Calculated properties

compound, symmetry, system, functional, remark, result, lab value
Ge4STe3, R3m, +0.5% biaxial strain in the (0001) plane, DFT (PBEsol), doubtful: the gap is so narrow that the bands may be crossed or inverted, computed energy gap 0.0 eV, -
BaTi2O5 (barium dititanate), C2/m, at 8 GPa, r2SCAN meta-GGA, -, computed energy gap 2.3 eV, "BaTi2O5 (C2) at ambient pressure: band gap = 3.4 eV (single crystal, optical absorption edge)"
AlGaP2, P3m1, -, TM, -, m_e* 0.32 m_e, -
Fe2Ir, Cmcm, -, DFT (PBEsol), not the ground state, atomic volume 11 Å³ per atom, -
Co4Ni2Pd3, C2/m, -, DFT-LDA, -, net spin moment 1.0 Bohr magnetons per atom, -
ilmenite-type zinc metasilicate, R-3, +1.2% uniaxial strain along [0001], SOGGA, -, atomic volume 9 Å³ per atom, unstrained ZnSiO3 (C2/c): volume = 11.05 Å³/atom (diffraction)
CoCuIn, I4mm, at 8 GPa, HSE06 hybrid DFT, -, atomic volume 13 Å³ per atom, -
Ba2Na4Sn2SeS5Te2, Cm, -, PET-OMat-S+D3(BJ) (machine-learned potential), without LO-TO splitting, highest Γ-point phonon frequency 333 cm^-1, -
C3Ge4Si5, P3m1, +1.6% biaxial strain in the (0001) plane, GFN1-xTB (tight binding), -, DOS near E_F (about ±0.4 eV) 0.128 states/eV per atom; strain energy 4.860 meV/atom; average in-plane stress (σ_xx + σ_yy)/2 (tensile > 0) 2.813 GPa, -
Mg2SiO4 (magnesium orthosilicate), C2/m, -, DFT-LDA, -, directional harmonic mean hole mass ⟨1/m_h*⟩⁻¹ 3.362 m_e, -
HfZrO4 (HZO), Cmmm, -, DFT (PBEsol), -, formation energy per atom -3.6 eV atom⁻¹, -
Ca2Co3As4, P4mm, -, BLYP, -, net spin moment 0.1 Bohr magnetons per atom, -
Tl2SnCl6, Fm-3m, +0.75% biaxial strain in the (001) plane, DFT (PBEsol), -, m_e* 0.42 m_e, -
Hf4N3, C2/m, -1% biaxial strain in the (001) plane, r2SCAN meta-GGA, -, maximum distance from N to its first-shell neighbors 2.280 Å; strain along the (001) plane normal 0.805 %, -
PdS2SeSi, C2/m, -, HSE12s, -, computed lowest direct bandgap 2.513 eV, -
MnNi2RhSe8, C2/m, at 2 GPa, r2SCAN meta-GGA, not the ground state, DOS near E_F (about ±0.4 eV) 0.354 states/eV per atom; DOS spin polarization near E_F 6.63 %; largest single-site spin moment (m_max) 3.276 Bohr magnetons, -
Mn7S2Te5, R3m, on the lattice of Zn7S2Te5, r2SCAN meta-GGA, -, net spin moment 2.5 Bohr magnetons per atom, -
WAu2Ni2, C2/m, -, OFR2, doubtful: it includes the strain energy of another functional's geometry, formation energy per atom 0.1 eV atom⁻¹, -
Cl6HfTi, Fm-3m, -, DFT (PBEsol), -, atomic volume 29 Å³ per atom, -
Ta2O5, Pbam, -1% uniaxial strain along [100], DFT (PBEsol), doubtful, directional harmonic mean hole mass ⟨1/m_h*⟩⁻¹ 4.699 m_e, -
BaLuO8P2, P-3m1, at 4 GPa, r2SCAN+SOC, -, atomic volume 15 Å³ per atom, -
Mn3Si4, I4/mmm, spins ferromagnetic, WC, doubtful: it includes the strain energy of another functional's geometry, formation energy per atom -0.4 eV atom⁻¹, -
VSe (vanadium monoselenide), P6_3/mmc, +2.4% biaxial strain in the (10-10) plane, HISS, not the ground state, net spin moment 1.5 Bohr magnetons per atom, -
BeZn3Se4, P-43m, "+3% uniaxial strain along [001], other dimensions held", HSE06 hybrid DFT, -, computed lowest direct bandgap 2.730 eV; directional harmonic mean hole mass ⟨1/m_h*⟩⁻¹ 0.356 m_e; strain energy 5.714 meV/atom; axial stress under uniaxial loading (tensile positive) 2.804 GPa, -
Cu6Pd2Pt, C2/m, -, MACE-MPA-0 (machine-learned potential), -, polycrystalline shear modulus in the Voigt-Reuss-Hill approximation 50.42 GPa; isotropic Young's modulus in the Voigt–Reuss–Hill (VRH) scheme 136.0 GPa; isotropic Poisson ratio (VRH) 0.349; aggregate compressional wave velocity V_P 4.447 km s⁻¹; isotropic aggregate V_S 2.142 km s⁻¹; Θ_D (elastic) 302.9 K, -
BaNaTe3Y, Cmcm, -, DFT (PBEsol), -, lowest zone-centre optic mode frequency (negative when imaginary) 32.63 cm^-1, -
YGa3, I4/mmm, -, r2SCAN meta-GGA, -, unit-cell edge length a 7.385 Å; cell length c 11.46 Å; ρ 6.334 g/cm3; mean distance to the closest neighbouring atom 2.788 Å, -
AlMgPt2, P4/mmm, -, HSE06 hybrid DFT, -, computed energy gap 0.0 eV, -
NiPSbZr2, P6_3/mmc, -, DFT (PBEsol), -, computed energy gap 0.0 eV, -
NSe2, Im-3, -, CAM-B3LYP, -, computed lowest direct bandgap 3.262 eV, -
K2UF6, P-62m, -, HSE06 hybrid DFT, -, largest single-site spin moment (m_max) 1.966 Bohr magnetons, -
Cu3MoTi4, P4/mmm, -, DFT-LDA, -, DOS near E_F (about ±0.2 eV) 1.168 states/eV per atom; DOS spin polarization near E_F 0.07 %; largest single-site spin moment (m_max) 0.592 Bohr magnetons, -